Calculated properties

trigonal F6HfLi2 in P-31m, #162, v(F)× center, 27-atom supercell; hybrid DFT (HSE06); mean radial shift ⟨Δr⟩ of the defect's first neighbours (negative if inward): 0.064 angstrom; largest displacement of a host atom: 0.094 angstrom
InGaAl2B2As6 in Pm; TM (remark: doubtful: it includes the strain energy of another functional's geometry); ΔH_f: -0.04 eV atom⁻¹
CrRh3 in P63/mmc, (0001) surface, 8.4 Å film; PBEsol+SOC (remark: doubtful); magnetization M: 0.39 Bohr magnetons per atom
Ge4Si in C2/m; vdW-DF (remark: doubtful: it includes the strain energy of another functional's geometry); ΔH_f: 0.08 eV atom⁻¹
hexagonal CuTe2Ti6 in P-62m, #189; HSEsol+SOC; average DOS within approximately ±0.4 eV of the Fermi level: 0.457 states/eV per atom
rhombohedral HfNb2Ta2 (11-20) surface in R-3m, #166, 11.7 Å thick layer; DFT (PBEsol); WF: 4.62 eV
Pb5Sn2S5Se2 in Cm, Ga substituting for Pb (site 1 of 5), 1 in 15; DFT (r2SCAN); substitutional energy: 1.12 eV
monoclinic ordered ScSbSe1.5Te1.5 in Cm, #8; HSE06+D3(BJ); theoretical energy gap: 1.06 eV
D0a NbPt3; r2SCAN+SOC; average DOS within approximately ±0.2 eV of the Fermi level: 0.553 states/eV per atom
hexagonal GeMn3 in P6_3/mmc, #194, Sb(Ge) center, site fraction 1/6; PBEsol+DMFT; largest long-lived d-shell local moment in the paramagnetic state: 1.692 μB; maximum equal-time d-shell moment: 2.499 μB
hexagonal Ir3Mo in P6_3/mmc, #194, Y(Mo) center, site fraction 1/6; hybrid DFT (HSE06); average DOS within approximately ±0.4 eV of the Fermi level: 0.417 states/eV per atom
rhombohedral CrCuS2 (11-20) surface in R3m, #160, 6.9 Å thick layer; DFT (PBEsol); average distance from each atom to its closest neighbor: 2.227 angstrom; film thickness (nucleus to nucleus): 5.451 angstrom; minimum nearest-neighbour distance: 2.173 angstrom
rhombohedral HfLi2O6Te in R3, #146, N(O) center (4-fold site), site fraction 1/24; hybrid DFT (HSE06); theoretical largest gap near E_F: 2.853 eV; theoretical HOMO-LUMO energy gap ΔE_HL: 2.853 eV; net magnetic moment of the simulation cell (spin only): 1 μB; largest local magnetic moment (spin contribution): 0.709 μB; vs experiment: undoped HfLi2O6Te (R3): band gap = 3.98 eV (powder)
Pb3SnSe3Te in P4mm; r2SCAN+rVV10; lattice parameter along the a axis: 4.371 angstrom; c lattice constant: 12.51 angstrom
AgNbS4Ta, Ag(Nb)× center in a sheet, 28-atom supercell; DFT (r2SCAN); average DOS within approximately ±0.4 eV of the Fermi level: 0.405 states/eV per atom
monoclinic Co3Cu3Ta2 (010) surface in Cm, #8, 3.6 Å thick layer; HISS (remark: doubtful); WF: 4.08 eV
trigonal ordered Sn0.5Si1.5GeC in P3m1, #156, v(Ge)× center (site 2 of 2), 32-atom supercell; GFN1-xTB (tight binding); average DOS within approximately ±0.4 eV of the Fermi level: 0.204 states/eV per atom
monoclinic BeCd4S3Se2 in C2, #5; PET-OMAD-S+D3(BJ) (machine-learned potential); polycrystalline shear modulus in the Voigt-Reuss-Hill approximation: 20.85 GPa; polycrystalline Young's modulus (Hill): 56.58 GPa; ω_max(Γ) of the simulation cell: 545.4 cm^-1; ΔE_mix vs. I-4 BeCd4Se5 and I-4 BeCd4S5: 3.446 meV atom⁻¹; VRH Poisson's ratio: 0.357; speed of sound (longitudinal, polycrystalline): 4.231 km s⁻¹
tetragonal RuTa2W2 in I4/mmm, #139, Ru(Ta)× center, 25-atom supercell; DFT (PBEsol); average DOS within approximately ±0.4 eV of the Fermi level: 0.669 states/eV per atom
L12 Ni3Sn (111) surface in Pm-3m, #221, 8.5 Å thick layer; DFT (r2SCAN); specific surface energy: 1.55 J m⁻²
MnTiF6 in Fm-3m, (001) surface, 15.8 Å film; DFT (PBEsol); largest local magnetic moment (spin contribution): 4.283 μB
PdAs2O6 in P-31m, (11-20) surface, 7.4 Å film; DFT (PBEsol) (remark: doubtful: the cells may differ in a second way, such as a distortion that only some of them made, so their differences needn't come from the stated change); specific surface energy: 0.97 J m⁻²
tetragonal FGaMoO4 (100) surface in P4/nmm, #129, 13.6 Å thick layer; PET-MAD-S 1.6 (machine-learned potential); specific surface energy: 0.51 J m⁻²
cubic Ag2HoIn in Fm-3m, #225, Mg(In) center, site fraction 1/8; DFT (PBEsol); substitutional energy: 0.23 eV
cubic IrRh3 (111) surface in Pm-3m, #221, 4.4 Å thick layer; DFT (r2SCAN); average distance from each atom to its closest neighbor: 2.595 angstrom; film thickness (nucleus to nucleus): 2.155 angstrom; minimum nearest-neighbour distance: 2.595 angstrom
tetragonal ScYZn6 in P4/mmm, #123, Au(Zn) center (next to 2 Sc, 2 Y and 10 Zn), site fraction 1/24; MS1; average DOS within approximately ±0.4 eV of the Fermi level: 0.268 states/eV per atom
orthorhombic ordered Zr0.5Ti0.5AsTe (100) surface in Imm2, #44, 7.2 Å thick layer; DFT (LDA); average DOS within approximately ±0.2 eV of the Fermi level: 0.507 states/eV per atom
CaMgGe in P31m, neutral Ge vacancy (next to 3 Ca and 6 Mg), 27-atom cell, from the pure elements; SCAN+rVV10 (remark: doubtful: it includes the strain energy of another functional's geometry); E_f: 2.81 eV
monoclinic Ba2CaO6U in P2_1/c, #14; DFT (r2SCAN); ΔH_f: -3.40 eV atom⁻¹; vs experiment: Ba2CaO6U (perovskite type): formation enthalpy = -3295.8 kJ/mol (298.15 K, solution calorimetry)
Mg2ScCu9 in C2/m, neutral Cu vacancy (site 3 of 3), 36-atom cell; DFT (PBEsol); average DOS within approximately ±0.4 eV of the Fermi level: 0.468 states/eV per atom
tetragonal AlCd2LiSe4 in I-4, #82, Sn(Al) center, site fraction 1/5; vdW-DF; theoretical largest gap near E_F: 1.203 eV; theoretical HOMO-LUMO energy gap ΔE_HL: 0.000 eV
NiAs-type STi (11-20) surface, 8.0 Å thick layer; AM05 (remark: doubtful: it includes the strain energy of another functional's geometry); specific surface energy: 1.43 J m⁻²